DFT results

Sr3Fe2WO9 [P63/mmc] | PBE+U | largest on-site spin moment 4.260 μ_B
SnSiO4 [Cmmm, No. 65] | GGA-PBEsol | theoretical lowest direct bandgap 1.723 eV
SrLa2P2Cl2 [Cc, No. 9], -1% biaxial strain in the (001) plane | GGA-PBEsol | E_strained − E_unstrained 1.019 meV/atom | average in-plane normal stress (+ tensile, − compressive) -0.572 GPa
Zn3S2Se [P3m1, No. 156] | r²SCAN | cell volume per atom 20.6 Å^3/atom
Sr4Bi2PN [Amm2, No. 38] | GGA-PBE (remark: doubtful) | density of electronic states g(E) within roughly 0.2 eV on either side of the Fermi level 0.297 states/eV per atom
L12 Fe3Pd [Pm-3m], at 3 GPa | r²SCAN | theoretical VBM–CBM gap 0.00 eV
CsNaPdI2Br4 [I-4m2, No. 119], at 3 GPa | PET-OMAD-S+D3(BJ) (machine-learned potential) | cell volume per atom 27.5 Å^3/atom
HfTaSe4, sheet, +2% uniaxial strain in its plane, at right angles to a shortest lattice vector | GGA-PBE | cell length a 3.605 Å | unit cell dimension b 6.417 Å | mean nearest-neighbour distance 2.636 Å | thickness d from the bottommost to the topmost atom 3.230 Å | shortest bond length from Ta to its first coordination sphere 2.628 Å | maximum first-shell bond length around tantalum 2.631 Å
TaNb2VO10 [Pm, No. 6], -1.5% uniaxial strain along [100] | CHGNet 0.3.0 (machine-learned potential) | cell volume per atom 13.9 Å^3/atom
SnSi4Ge5 [R3m, No. 160], -3% biaxial strain in the (0001) plane | GGA-PBE | density of electronic states g(E) within roughly 0.2 eV on either side of the Fermi level 0.104 states/eV per atom | E_strained − E_unstrained 20.88 meV/atom | average in-plane normal stress (+ tensile, − compressive) -4.938 GPa
beta-ZrSi [Cmcm, No. 63] | GGA-PBEsol | polycrystalline longitudinal sound velocity 7.009 km/s | speed of sound (shear waves, polycrystal) 4.120 km/s | θD from elastic constants 526.0 K
SnGeN2 [R3m, No. 160] | PET-OMat-S (machine-learned potential) | enthalpy of formation 0.11 eV per atom
ScInN2 [I41/amd, No. 141] | GGA-PBEsol | enthalpy of formation -0.92 eV per atom
KNbO2S [P4mm, No. 99], +1.5% biaxial strain in the (001) plane | GGA-PBE | cell length a 3.906 Å | unit cell dimension c 6.282 Å | density 3.397 g/cm^3 | mean nearest-neighbour distance 2.218 Å | shortest bond length from K to its first coordination sphere 2.830 Å | maximum first-shell bond length around potassium 3.159 Å
AsSbCl3I3 [P3, No. 143] | MACE-MPA-0+D3(BJ) (machine-learned potential) | softest optical mode frequency at q = 0 (negative if unstable) 38.64 cm-1
Sn3Si5 [P-43m, No. 215], -2.4% uniaxial strain along [111] | GFN1-xTB (tight binding) | softest optical mode frequency at q = 0 (negative if unstable) 20.13 cm-1
HfWTa2Si4 [Pm] | GGA-PBE | density 11.12 g/cm^3 | mean nearest-neighbour distance 2.548 Å | cell length a 4.960 Å | unit cell dimension b 4.003 Å | unit cell dimension c 6.293 Å | lattice angle β of the conventional cell 90.12 deg
CoNiSi2 [Pmn21, No. 31], +2% biaxial strain in the (001) plane, other dimensions held | GGA-PBE | theoretical VBM–CBM gap 0.00 eV
hexagonal Gd2O3 [P-3m1], +1% biaxial strain in the (0001) plane, other dimensions held | rigid-ion Morse (force field) | E_strained − E_unstrained 2.603 meV/atom | average in-plane normal stress (+ tensile, − compressive) 2.698 GPa
ScNaH2F2 [R3m, No. 160] | vdW-DF-cx | cell volume per atom 11.9 Å^3/atom
RuNiAl2 [P4/mmm, No. 123], -0.8% uniaxial strain along [001] | r²SCAN | density of electronic states g(E) within roughly 0.2 eV on either side of the Fermi level 0.325 states/eV per atom | Fermi-surface average of vF 5.584 10⁵ m/s | E_strained − E_unstrained 0.696 meV/atom | uniaxial stress (+ tensile, − compressive) -2.364 GPa
Au4OS [P-43m, No. 215] | GGA-PBEsol | density 11.52 g/cm^3 | mean nearest-neighbour distance 2.083 Å | cell length a 4.939 Å | average Au-site bond length (2 nearest neighbors) 2.138 Å
LiNiGe [Pnma, No. 62] | GGA-PBE | cell length a 6.651 Å | unit cell dimension b 3.907 Å | unit cell dimension c 6.575 Å
EuZnSi [Immm, No. 71] | GGA-PBEsol | cell volume per atom 20.5 Å^3/atom; vs experiment: EuZnSi (P63/mmc): volume 23.02 Å³/atom (diffraction)